DFT results

DFT-PBEsol predicts that GaB2N2P (P3m1) (8 GPa) has a lattice constant a of 2.967 Å, a lattice constant c of 7.349 Å, a density of 4.456 g/cm³, a mean distance to the nearest neighbour of 1.728 Å, a shortest distance from N to its first shell of neighbours of 1.545 Å and a longest distance from N to its first shell of neighbours of 1.934 Å.
DFT (LDA) gives Ta2TiCN2 (Amm2) a density of states within about 0.2 eV of the Fermi level of 0.480 states/eV per atom.
GFN1-xTB (tight binding) gives δ′-dititanium nitride (-0.75% isotropic strain within the (001) plane) a volume of 12.2 Å³/atom. In experiments on unstrained Ti2N (I41/amd), the volume is 12.58 Å³/atom (diffraction).
PBE+D4+U gives HgBiO2 (P4mm) a calculated band gap of 0.00 eV.
PET-OMat-S (machine-learned potential) gives yttrium scandium indium nitride (YScInN3) (P3m1) a lowest optical phonon at the zone centre (negative if imaginary) of 99.25 cm⁻¹.
rev-vdW-DF2 gives D022 tantalum trialuminide (uniaxial [110] strain of -2%) a density of states within about 0.2 eV of the Fermi level of 0.149 states/eV per atom.
HSE06@PBE predicts that GeSi2N4 (Pm) (-2% uniaxial strain along [001]) has a calculated smallest direct gap of 5.237 eV.
revTPSS gives barium niobium tin oxide (Ba2NbSnO6) (P4/mmm) (remark: doubtful) a density of states within about 0.2 eV of the Fermi level of 0.127 states/eV per atom.
HSE06@PBE gives rocksalt magnesium sulphide (+1.5% isotropic strain within the (111) plane) a calculated smallest direct gap of 4.631 eV.
DFT-PBE predicts that a nanosheet of ferrous selenide (uniaxial strain of +2% parallel to the shortest primitive vector) (remark: doubtful) has a mean distance to the nearest neighbour of 2.305 Å, a height between the outermost atoms of 2.767 Å, a shortest distance from Se to its first shell of neighbours of 2.305 Å, a longest distance from Se to its first shell of neighbours of 2.321 Å and a transverse strain in the plane of -0.724 %.
rigid-ion Morse (force field) gives zinc metasilicate ilmenite a shear modulus (Hill average) of 80.98 GPa, a Young's modulus (Hill average) of 213.9 GPa, an elastic constant C11 of 378.8 GPa, an elastic constant C12 of 166.0 GPa, an elastic constant C13 of 83.58 GPa and an elastic constant C33 of 376.8 GPa.
BLYP predicts that CrGeTe2 (Pnnm) (+1.6% biaxial strain in (001), no Poisson relaxation) has a net moment of 1.00 μB/atom.
AM05 gives AgCu2Al2 (R3m) a density of states within about 0.2 eV of the Fermi level of 0.297 states/eV per atom.
PET-OMAD-S+D3(BJ) (machine-learned potential) predicts that InSc3O6 (Pm) has a volume of 12.2 Å³/atom.
DFT-PBEsol gives the Na-Mg-V compound NaMg14V (P-6m2) a lattice constant a of 6.338 Å, a lattice constant c of 10.24 Å, a density of 1.930 g/cm³ and a mean distance to the nearest neighbour of 3.078 Å.
SevenNet-l3i5 (machine-learned potential) predicts that CsLiTa2O6 (Fm-3m) has a volume of 13.3 Å³/atom.